When lithium cadmium chloride (Li$_3$Cd$_2$Cl$_7$) in P$\bar{1}$, no. 2 is calculated with r2SCAN+rVV10, the net magnetic moment μ is 0.00 μ_B/atom.
When RbScO2 in P63/mmc is calculated with G0W0@r2SCAN, the smallest vertical quasi-particle gap at the G₀W₀ level with an r²SCAN reference is 6.45 eV and the lowest direct bandgap relative to the fundamental bandgap (one-shot GW from r2SCAN) is 0.47 eV.
When Li$_3$Lu(BO$_3$)$_2$ in P$\bar{3}$, no. 147 is calculated with HSE, the net magnetic moment μ is 0.00 μ_B/atom.
When potassium indium chloride (KInCl$_2$) in Fm$\bar{3}$m, no. 225 is calculated with r2SCAN+rVV10, the net magnetic moment μ is 0.00 μ_B/atom.
We ran r²SCAN on erbium aluminum germanide (Er$_2$AlGe$_2$) in P4/mbm, no. 127 (remark: 4f moments left out) and found that its net magnetic moment μ is 0.00 μ_B/atom.
When scandium tantalum sulfide (ScTaS$_4$) in P2/c, no. 13 is calculated with r2SCAN, of the electrons alone, at long wavelengths, the linear birefringence is 0.848 and the index of refraction (n) is 2.981.
We ran r²SCAN on M'-type YTaO$_4$ and found that its ρ is 7.53 g cm⁻³, its decomposition energy (negative if stable) is -67 meV per atom and its cohesive energy of the solid is 7.47 eV atom⁻¹. As measured, YTaO4 (M' monoclinic, P2/c) has a density of 7.55 g/cm³ (lightly doped phosphor).
We ran r²SCAN on BeB$_2$C in R$\bar{3}$m, no. 166 and found that its E$_f$ is 0.71 eV atom⁻¹.
We ran r²SCAN on calcium yttrium scandium silicide (CaY$_3$ScSi$_3$) in P$\bar{6}$c2, no. 188 and found that its E$_f$ is -0.74 eV atom⁻¹.
When copper thallium selenide (CuTl$_2$Se) in P4/nmm, no. 129 is calculated with r²SCAN, the E$_f$ is -0.18 eV atom⁻¹.
When PtGeS in Pmn2$_1$, no. 31 is calculated with r²SCAN (remark: without LO-TO splitting), the highest optical phonon frequency at Γ is 362 cm^-1.
We ran r²SCAN on Ba$_3$Ir(CN)$_3$ in P6$_3$/m, no. 176 and found that its calculated direct gap E$_g$^dir is 1.28 eV.
When Hg$_2$SiO$_4$ in Fddd, no. 70 is calculated with r2SCAN+rVV10, averaged at 300 K, the average effective mass of holes is 1.97 mₑ.
When V2O5 in C2/c is calculated with a learned potential, harmonic, on a structure that the potential relaxed and DFT didn't, the lowest Γ-point optical phonon frequency from a machine-learned potential (negative if imaginary) is -193 cm^-1, the MLIP highest zone-center phonon frequency without the non-analytical correction is 950 cm^-1, the MLIP-predicted frequency of the softest cell-doubling mode (negative for an unstable mode) is -122 cm^-1, the largest imaginary phonon frequency from a machine-learning potential (given as negative, 0 if none) is -193 cm^-1 and the phonon ω$_{max}$ (MLIP) is 981 cm^-1. In the lab, V2O5 (layered V2O5 (PDF 41-1426), Pmmn) shows a highest zone-centre phonon of 996 cm⁻¹ (powder, operando Raman spectroscopy).
We ran GGA-PBEsol on NaSbTe2 in R-3m and found that its E$_f$ is -0.44 eV atom⁻¹.
When TlZnCrO4(OH) in Pnma is calculated with DD-r2SCANH with spin-orbit coupling, the DD-r2SCANH minimum direct gap minus fundamental gap is 0.01 eV.
We ran r2SCAN+rVV10 on AgPF$_6$ in R$\bar{3}$, no. 148 and found that its ρ is 4.30 g cm⁻³ and its cohesive energy of the solid is 3.98 eV atom⁻¹.
When NbTe4I in P-1 is calculated with r2SCAN+D4, the calculated direct gap E$_g$^dir is 0.64 eV.
When PbBiAsTe in P4/mmm, no. 123 is calculated with vdW-DF3-opt2, the net magnetic moment μ is 0.00 μ_B/atom.
We ran r²SCAN on Ti$_2$B$_2$C in P6$_3$/mmc, no. 194 and found that its room-temperature resistivity is 8.9 micro-ohm cm.
When cobalt niobium oxide (CoNbO$_4$) in I4$_1$md, no. 109 is calculated with r2SCAN+U, the ρ is 5.82 g cm⁻³.
We ran r²SCAN on intermetallic LaY$_2$PdAg$_2$ in P4/mmm, no. 123 and found that its ρ is 7.34 g cm⁻³, its decomposition energy (negative if stable) is 20 meV per atom, its cohesive energy of the solid is 4.15 eV atom⁻¹ and its DOS(E$_F$) is 0.74 per eV per atom.
We ran an optimally tuned hybrid with spin-orbit coupling on TlLaF4 in P4/mmm and found that its calculated band-gap energy is 6.76 eV.
When gallium aluminum hydride (GaAlH$_6$) in R$\bar{3}$, no. 148 is calculated with r²SCAN, the highest Γ-point phonon frequency without LO–TO splitting is 1980 cm^-1, the Raman shift of the most intense peak is 772 cm^-1, the dS/dΩ of the strongest Raman line with ω > 50 cm⁻¹ is 1968.7 10⁻⁹ per cm and steradian, the combined scattering efficiency of all Raman peaks above 50 cm⁻¹ (longitudinal optical phonons omitted) is 2907.6 10⁻⁹ per cm and steradian and the Raman peak area ratio A$_{strongest}$/A$_{total}$ for non-LO modes above 50 cm⁻¹ is 68 %.
We ran r2SCAN with independent particles and G0W0's gap on barium gallium tin hydride (BaGaSnH) in P$\bar{3}$m1, no. 164 and found that its IPA optical dielectric constant is 16.15.
We ran r²SCAN on BiMgO$_2$Cl in Cmcm, no. 63 and found that its net magnetic moment μ is 0.00 μ_B/atom.
When rubidium lithium tin oxide (RbLiSn$_2$O$_3$) in R$\bar{3}$c, no. 167 is calculated with r2SCAN+rVV10, the net magnetic moment μ is 0.00 μ_B/atom.
We ran derived from G0W0@r2SCAN on BaSnH in P21/m (gap: G0W0, wavelength: 1064, thickness: 500) and found that its calculated E$_g$^QP (G₀W₀) is 0.50 eV.
We ran r2SCAN+rVV10 on K$_2$Li(BF$_4$)$_3$ in P$\bar{3}$c1, no. 165 (remark: without LO-TO splitting) and found that its highest optical phonon frequency at Γ is 1176 cm^-1.
When KNaSb2S4 in C2 is calculated with r²SCAN, the average volume per atom is 27.3 Å³ per atom.
When orthorhombic LaRhO$_3$ is calculated with HSE, the calculated band-gap energy is 2.13 eV. In experiments on LaRhO3 (Pnma), the band gap is 1.6 eV.
When Rh3S4 in C2/m is calculated with r²SCAN, the net magnetic moment μ is 0.00 μ_B/atom.